DFT results

According to r2SCAN+D3(BJ), rhombohedral LaBr2 (No. 160) (biaxially strained by +1.2% in the (0001) plane) has a perpendicular strain ε⊥ along the (0001) normal of -0.858 %.

According to GGA-PBEsol, L12 YAl3 (Pm-3m) has a D(E) averaged from about 0.2 eV below to about 0.2 eV above EF of 0.305 states/eV per atom, an average Fermi velocity of 8.102 10⁵ m/s, an isotropically averaged Drude plasma energy of 5.807 eV, a ρ × λ (directional average) of 14.08 10⁻¹⁶ Ω m² and a ΔE relative to P63/mmc of 2.23 meV atom⁻¹.

According to WC, orthorhombic NbWTa2C4 (No. 65) has a D(E) averaged from about 0.2 eV below to about 0.2 eV above EF of 0.346 states/eV per atom.

According to r²SCAN, tetragonal Sr2Ba2P2O (No. 139) has a hole eff. mass (directional harmonic avg.) of 0.357 m0.

At the RS-DDH level, orthorhombic TiCaN2 (No. 59) shows a theoretical direct band gap of 1.448 eV.

According to r²SCAN, YAgSSe (P21) (remark: without LO-TO splitting) has a highest Γ-point phonon frequency of 285 cm⁻¹.

At the OFR2 level, AuGaSTe (Cc) shows a ΔHf of -0.34 eV/atom.

At the r²SCAN level, tetragonal IrSrGe3 (No. 107) shows a ΔHf of -0.58 eV/atom.

According to r²SCAN, tetragonal Nb2Ta2GeSi (No. 99) has a D_calc of 10.74 g/cm³, a ⟨dNN⟩ of 2.616 angstrom, a length of lattice vector a of 3.727 angstrom, a unit cell dimension c of 7.217 angstrom and a ⟨d⟩ from the Nb site to its 8 NNs of 2.682 angstrom.

At the HSE level, chalcopyrite ZnSnAs2 (I-42d) (+1% biaxial strain in the (001) plane, other dimensions held) shows a theoretical direct band gap of 0.529 eV, an E_strained − E_unstrained of 2.120 meV atom⁻¹ and an avg. in-plane stress (+ = tension) of 1.305 GPa. In experiments on unstrained ZnSnAs2 (chalcopyrite, I-42d), the band gap is 0.73 eV (at Γ).

At the HSE level, tetragonal GeSi2 (No. 119) shows a theoretical band gap of 1.12 eV.

At the r²SCAN level, cubic InRh2Zn (No. 225) shows a V/N of 14.9 Å³/atom.

At the HSE level, rhombohedral GaGd3O6 (No. 146) shows an average electron effective mass of 0.42 m0.

According to r²SCAN, hexagonal HgKRbP (No. 186) (using the RbKNaP cell parameters) has a D(E) averaged from about 0.2 eV below to about 0.2 eV above EF of 0.714 states/eV per atom.

At the GGA-PBEsol level, trigonal ZrLiCsF6 (No. 149) (remark: without LO-TO splitting) shows a highest Γ-point phonon frequency of 568 cm⁻¹.

At the SCAN level, tetragonal ZnRu2P (No. 123) shows a V/N of 12.7 Å³/atom.

At the HSE12s level, Zr5In3 (Cmmm) shows a theoretical band gap of 0.00 eV.

According to r²SCAN, rhombohedral Hf3Ge3N8 (No. 166) ((11-20) in-plane biaxial strain of +3%, no out-of-plane cell relaxation) has a theoretical band gap of 1.65 eV.

At the GGA-PBEsol level, rhombohedral MoZn3O6 (No. 146) (biaxially strained by -2% in the (0001) plane) shows a lowest optical-branch frequency at the BZ center (negative for an imaginary mode) of 60.60 cm⁻¹, a relative permittivity εr (electronic contribution, averaged over directions) of 6.521, an orientationally averaged refractive index in the long-wavelength limit of 2.554 and a birefringence Δn (ne − no) of -0.059.

At the PBEsol+U level, hexagonal ZnSc3C (No. 176) shows a V/N of 18.0 Å³/atom.

According to GGA-PBEsol, monoclinic V2Ti2N3 (No. 12) has an electron-phonon resistivity at 300 K of 42.9 μΩ-cm.

According to r2SCAN+D3(BJ), cubic Cu3ZnO4 (No. 221) (remark: doubtful: the cell and its end members may not have kept one structure) has an alloy formation enthalpy from the Fm-3m parent compounds ZnO and CuO of 0.147 meV atom⁻¹.

At the PET-OMat-S (machine-learned potential) level, orthorhombic Nb2TiCN2 (No. 38) shows a lowest optical-branch frequency at the BZ center (negative for an imaginary mode) of 206.3 cm⁻¹.

According to GGA-PBEsol, cubic Ir3V (No. 221) has a V/N of 13.7 Å³/atom. Measurements on it find a volume of 13.83 Å³/atom (diffraction).

At the GGA-PBEsol level, tetragonal ZnAu2GeTe4 (No. 82) shows a V/N of 29.3 Å³/atom.

According to BEEF-vdW, tetragonal Al2IrMo3Ta2 (No. 99) has a V/N of 16.1 Å³/atom.

According to PET-OMAD-S (machine-learned potential), trigonal VZr5N6 (No. 164) (remark: not the ground state) has a ΔHf of -1.80 eV/atom.

At the PBEsol+DMFT level, Ti2GeSi2 (Immm) shows a largest persistent d-electron local moment in the paramagnet of 0.081 μB, a largest instantaneous d-shell moment m_inst of 1.636 μB and an effective mass enhancement of 1.142.

According to PET-OMAD-S (machine-learned potential), monoclinic GaScN2 (No. 10) (biaxially strained by +2.4% in the (100) plane) has a V/N of 10.7 Å³/atom.

According to CHGNet 0.3.0+D3(BJ) (machine-learned potential), LaIBr2 (Cmc21) (+2% uniaxial strain along [100]) (remark: doubtful: it relaxed to a cell whose proportions differ from the given one's by over 8%) has a lowest optical-branch frequency at the BZ center (negative for an imaginary mode) of 32.50 cm⁻¹.

At the GGA-PBEsol level, Ca2PdAuP2 (Amm2) shows a V/N of 19.9 Å³/atom.

According to r²SCAN, tetragonal K2NaOCl (No. 127) (remark: doubtful) has an average electron effective mass of 0.43 m0.